Calculated properties

According to DFT (PBEsol), gamma′-Ni₃Al has a density ρ of 7.733 g/cm^3, a mean nearest-neighbour (NN) spacing of 2.489 angstrom, a unit-cell parameter a of 3.520 angstrom and an average distance from the Ni site to its 12 nearest neighbors of 2.489 angstrom. Experiment gives Ni3Al (Pm-3m) a density of 7.5 g/cm³ and a = 3.568 Å.
At the DFT (PBE) level, monoclinic ZrO2 (P21/c) shows a density ρ of 5.673 g/cm^3, a mean nearest-neighbour (NN) spacing of 2.094 angstrom, a unit-cell parameter a of 5.190 angstrom, a lattice constant b of 5.242 angstrom, a c of 5.379 angstrom and a lattice parameter β (conventional cell) of 99.68 deg. In experiments on ZrO2 (P21/c), the density is 5.85 g/cm³ (baddeleyite) and a = 5.151, b = 5.212, c = 5.317 Å (high-resolution neutron powder diffraction, on the paper's own axes).
At the DFT (PBE) level, rhombohedral CrZr₃N₄ (R3̄m, no. 166) shows a density ρ of 7.040 g/cm^3, a mean nearest-neighbour (NN) spacing of 2.223 angstrom, a unit-cell parameter a of 3.208 angstrom, a c of 30.30 angstrom and an average distance from the Zr site to its 6 nearest neighbors of 2.278 angstrom.
According to DFT (PBEsol), orthorhombic InAl₅As₆ (Pmm2, no. 25) has a density ρ of 4.081 g/cm^3, a mean nearest-neighbour (NN) spacing of 2.470 angstrom, a unit-cell parameter a of 4.063 angstrom, a lattice constant b of 12.21 angstrom, a c of 5.737 angstrom and an average distance from the In site to its 4 nearest neighbors of 2.608 angstrom.
According to DFT (PBE), monoclinic In₂AlAsSb₂ (C2/m, no. 12) has a density ρ of 5.883 g/cm^3, a mean nearest-neighbour (NN) spacing of 2.763 angstrom, a unit-cell parameter a of 6.220 angstrom, a lattice constant b of 5.891 angstrom, a c of 17.73 angstrom and a lattice parameter β (conventional cell) of 91.70 deg.
According to DFT (PBE), tetragonal Ni₂Cu (I4/mmm, no. 139) has a density ρ of 8.927 g/cm^3, a mean nearest-neighbour (NN) spacing of 2.475 angstrom, a unit-cell parameter a of 2.507 angstrom, a c of 10.71 angstrom and an average distance from the Ni site to its 12 nearest neighbors of 2.503 angstrom.
At the DFT (PBE) level, vacancy-ordered double perovskite Cs₂TeCl₆ (Fm3̄m, no. 225) (-0.8% uniaxial strain along [110]) shows a density ρ of 3.238 g/cm^3, a mean nearest-neighbour (NN) spacing of 2.835 angstrom, a min. Te–1NN distance of 2.565 angstrom, a longest Te–neighbour distance in the first coordination sphere of 2.567 angstrom and an avg. transverse strain ε_T of 0.211 %. As measured, unstrained Cs2TeCl6 (cubic, Fm-3m) has a density of 3.51 g/cm³.
At the DFT (PBEsol) level, tetragonal NaAg₂NbTe₄ (I4̄2m, no. 121) shows a density ρ of 5.315 g/cm^3, a mean nearest-neighbour (NN) spacing of 2.700 angstrom, a unit-cell parameter a of 6.686 angstrom, a c of 11.77 angstrom and an average distance from the Nb site to its 4 nearest neighbors of 2.606 angstrom.